Computed values

Ga5P4As (R3m) by HSE06 => calculated electronic band gap 2.01 eV; vs measured: Ga5P4As (alloy, F-43m): band gap 2.2 eV (300 K)
Fe2CoRh (Fm-3m) by r2SCAN => DOS within ~0.4 eV of E_F 0.552 states/eV per atom, spin polarization near E_F -55.12 %, maximum atom-resolved spin moment 3.177 μ_B
MnFe2Co2 (C2/m), (001) surface, 9.1 Å film by MEAM (force field) => surface energy per unit area 2.18 J/m2
In2GaAlN4 (Cm), (010) surface, 8.4 Å film by HSE06@PBE => E_vac − E_CBM 4.35 eV
GeSi2C2Sn (100) (I-4m2), 3.5-Å-thick slab by WC (remark: doubtful: it includes the strain energy of another functional's geometry) => surface energy per unit area 0.92 J/m2
ZrTiCSe (R3m), neutral Zr interstitial, relative to the pure elements, supercell of 28 atoms by PBE+D2 (remark: doubtful: it includes the strain energy of another functional's geometry) => E_f 6.66 eV
Li3LaBi2 (10-10) (P-3m1), 16.2-Å-thick slab by PET-OMat-S (machine-learned potential) => surface energy per unit area 0.73 J/m2
TiTaGe2Si2 (F222) by PBEsol => E_form -0.50 eV/atom
YAuO2 (P63/mmc), F substituting for O, under -1.5% of biaxial strain in the (0001) plane, 1 in 16 by PBEsol (remark: doubtful: it includes the strain energy of another functional's geometry) => ΔE_sub 1.01 eV
SiC (P3m1), B incorporated on the C sublattice (site 3 of 5), 5% B-doped by SCAN => calculated largest energy gap near the Fermi level 1.426 eV, calculated gap between the highest occupied and lowest unoccupied levels 0.000 eV; vs measured: undoped SiC (6H, P63mc): band gap 2.9 eV
Mo3TlTe3 (0001) (P6_3/m), 9.2-Å-thick slab by HSEsol => calculated electronic band gap 0.48 eV
CoNiCu (010) (Imm2), 7.0-Å-thick slab by PBE => magnetic moment per atom 0.78 μB/atom
double perovskite Sr2MgWO6 (100) (I4/m), 8.2-Å-thick slab by HSE06@PBE => calculated electronic band gap 3.71 eV; vs measured: bulk Sr2MgWO6 (I4/m): optical gap 3.6 eV (at room temperature, from the onset of optical absorption)
BaMg2Zn2Si3 (P-4m2) by r2SCAN => DOS within ~0.4 eV of E_F 0.142 states/eV per atom
Ga2TeSe (P6_3mc), As incorporated on the Se sublattice, on 1 of 8 sublattice sites by r2SCAN (remark: doubtful: the moment doesn't fit the electron count, so bands are partly filled on this k-mesh) => cell spin magnetic moment 0.556 μ_B, maximum atom-resolved spin moment 0.064 μ_B
HfPtSe4 (P-3m1), P incorporated on the Se sublattice (next to 3 Pt), on 1 of 16 sublattice sites by rev-vdW-DF2 => DOS within ~0.4 eV of E_F 0.231 states/eV per atom
TiFeO3 (R32) by PBE => E_form -2.19 eV/atom; vs measured: TiFeO3 (R-3): formation enthalpy -1246.4 kJ/mol (298 K)
PbCdSe2 (R-3m), Ag incorporated on the Pb sublattice, on 1 of 7 sublattice sites by PBEsol (remark: doubtful) => ΔE_sub 1.20 eV
Li2GaPTe, film, in (110) orientation,, slab thickness of about 10 Å, indexed in the ordered cell, Li atoms nearest the surface replaced with Ag by r2SCAN => WF 4.81 eV
ScAgP2S6 (P-31c), ultrathin sheet, N = 2 layers by r2SCAN+D3(BJ) => E_vac − E_CBM 4.11 eV
Ga6Se5S, As incorporated on the Se sublattice (site 5 of 5) in a sheet, on 1 of 15 sublattice sites by PBE => E_vac − E_CBM 5.38 eV
NaI (F-43m) by RPBE => Voigt–Reuss–Hill shear modulus 2.25 GPa, E_Hill 6.31 GPa, single-crystal elastic constant C11 12.11 GPa, single-crystal elastic constant C12 10.19 GPa, single-crystal elastic constant C44 3.92 GPa; vs measured: NaI (Fm-3m): shear modulus 8.5 GPa (polycrystal, 298 K), Young's modulus 22 GPa
LiH (Fm-3m) by PBE => volume per atom 8.1 Å3/atom; vs measured: volume 8.16 Å³/atom (diffraction)
MnPd (Pm-3m) by LDA => a 3.007 Å; vs measured: a = 3.15 Å (diffraction)